{"compound": "PtRh2Zn", "space_group": "Cmmm, orthorhombic", "method": "HSE12", "density of states N(E) averaged over approximately EF ± 0.2 eV [states/eV per atom]": 0.484, "Fermi velocity averaged over the Fermi surface [10⁵ m/s]": 7.207}
{"compound": "Ru5Ge", "space_group": "P2/m", "system": "+1% uniaxial strain along [010]", "method": "HSE06", "density of states N(E) averaged over approximately EF ± 0.2 eV [states/eV per atom]": 0.717, "strain energy [meV per atom]": 1.059, "stress along the uniaxial loading direction (positive for tension) [GPa]": 2.705}
{"compound": "VTaGe4", "space_group": "C2/m", "method": "r²SCAN+SOC", "density of states N(E) averaged over approximately EF ± 0.2 eV [states/eV per atom]": 0.332}
{"compound": "TaP (tantalum phosphide)", "space_group": "Pnma, orthorhombic", "method": "vdW-DF-cx", "density of states N(E) averaged over approximately EF ± 0.2 eV [states/eV per atom]": 0.333}
{"compound": "MoRhPt2Al4", "space_group": "P4mm, tetragonal", "method": "HSE06", "density of states N(E) averaged over approximately EF ± 0.2 eV [states/eV per atom]": 0.500}
{"compound": "CrGa2S4", "space_group": "P-3m1, trigonal", "system": "+0.75% biaxial strain in the (0001) plane", "method": "LDA", "density of states N(E) averaged over approximately EF ± 0.2 eV [states/eV per atom]": 0.600, "degree of spin polarisation around EF [%]": 52.49, "largest local spin magnetic moment μ_spin [μ_B]": 2.912}
{"compound": "CaTiCu2", "space_group": "P4/mmm, tetragonal", "method": "MS2", "density of states N(E) averaged over approximately EF ± 0.2 eV [states/eV per atom]": 0.818, "Fermi velocity averaged over the Fermi surface [10⁵ m/s]": 2.808, "degree of spin polarisation around EF [%]": 21.03, "largest local spin magnetic moment μ_spin [μ_B]": 0.285}
{"compound": "MoRh3Al2", "space_group": "P4/mmm, tetragonal", "method": "HSE06", "density of states N(E) averaged over approximately EF ± 0.2 eV [states/eV per atom]": 0.188, "Hill-averaged shear modulus GH [GPa]": 146.0, "E_VRH [GPa]": 366.3, "elastic stiffness coefficient c11 [GPa]": 465.5, "elastic stiffness coefficient c12 [GPa]": 118.1, "elastic stiffness coefficient c13 [GPa]": 166.8}
{"compound": "La3In2Al", "space_group": "P-3m1, trigonal", "method": "LDA", "density of states N(E) averaged over approximately EF ± 0.2 eV [states/eV per atom]": 0.529}
{"compound": "SrHg2Ga2", "space_group": "I4/mmm", "method": "PBEsol+D3(BJ)", "density of states N(E) averaged over approximately EF ± 0.2 eV [states/eV per atom]": 0.380}
{"compound": "SrZn2GaSi", "space_group": "I4mm, tetragonal", "method": "HSE12s", "density of states N(E) averaged over approximately EF ± 0.2 eV [states/eV per atom]": 0.204}
{"compound": "Sr2Rh2GeSi", "space_group": "P4mm, tetragonal", "method": "HSE06", "density of states N(E) averaged over approximately EF ± 0.2 eV [states/eV per atom]": 0.421}
{"compound": "CaMgPd2Ge2", "space_group": "P-3m1, trigonal", "method": "HISS", "density of states N(E) averaged over approximately EF ± 0.2 eV [states/eV per atom]": 0.363}
{"compound": "BaNa2Mg", "space_group": "Fm-3m, cubic", "method": "LDA+SOC", "density of states N(E) averaged over approximately EF ± 0.2 eV [states/eV per atom]": 0.949, "Fermi velocity averaged over the Fermi surface [10⁵ m/s]": 3.368}
{"compound": "Hf2CSn MAX phase", "space_group": "P63/mmc", "system": "+4.5% shear strain between [1-100] and [0001]", "method": "r2SCAN", "density of states N(E) averaged over approximately EF ± 0.2 eV [states/eV per atom]": 0.359, "strain energy [meV per atom]": 11.59, "σ_shear [GPa]": 4.611}
{"compound": "Cu2Sb-type manganese aluminum germanide", "system": "+2% uniaxial strain along [001], other dimensions held", "method": "PBEsol", "density of states N(E) averaged over approximately EF ± 0.2 eV [states/eV per atom]": 0.546, "largest local spin magnetic moment μ_spin [μ_B]": 1.943, "strain energy [meV per atom]": 4.528, "observed": "unstrained MnAlGe (P4/nmm): ordered moment 1.4 μB (powder, for Mn, neutron diffraction)"}
{"compound": "SrIrRhO6", "space_group": "P312, trigonal", "method": "PBEsol", "density of states N(E) averaged over approximately EF ± 0.2 eV [states/eV per atom]": 0.771, "degree of spin polarisation around EF [%]": 23.04, "Hill-averaged shear modulus GH [GPa]": 37.06, "E_VRH [GPa]": 98.50, "elastic stiffness coefficient c11 [GPa]": 210.5, "elastic stiffness coefficient c12 [GPa]": 129.2}
{"compound": "Zn3AlO4", "space_group": "I-42m", "method": "LDA", "density of states N(E) averaged over approximately EF ± 0.2 eV [states/eV per atom]": 0.105}
{"compound": "Sc2Zr2CoNiZn2", "space_group": "I4mm, tetragonal", "system": "at 4 GPa", "method": "r²SCAN+SOC", "remark": "doubtful: the average over energy may be far from the value at the Fermi level itself, and can even change the other way", "density of states N(E) averaged over approximately EF ± 0.2 eV [states/eV per atom]": 0.755}
{"compound": "TaWS2Se2", "space_group": "P3m1, trigonal", "system": "+1% biaxial strain in the (0001) plane", "method": "HSE06+D3(BJ)", "density of states N(E) averaged over approximately EF ± 0.2 eV [states/eV per atom]": 0.347, "strain energy [meV per atom]": 3.095, "average in-plane normal stress (+ tensile, − compressive) [GPa]": 2.726}
{"compound": "MoAlSb", "space_group": "I4mm", "method": "LDA", "density of states N(E) averaged over approximately EF ± 0.2 eV [states/eV per atom]": 0.123}
{"compound": "Ni3In2Se2 shandite", "system": "-2.25% biaxial strain in the (11-20) plane, other dimensions held", "method": "optB88-vdW", "density of states N(E) averaged over approximately EF ± 0.2 eV [states/eV per atom]": 0.522}
{"compound": "BaCuGaGe2", "space_group": "I-4m2, tetragonal", "system": "on the lattice of BaAgGaGe2", "method": "optPBE-vdW", "density of states N(E) averaged over approximately EF ± 0.2 eV [states/eV per atom]": 0.349}
{"compound": "RuIr5", "space_group": "Cmmm, orthorhombic", "method": "WC", "density of states N(E) averaged over approximately EF ± 0.2 eV [states/eV per atom]": 0.875}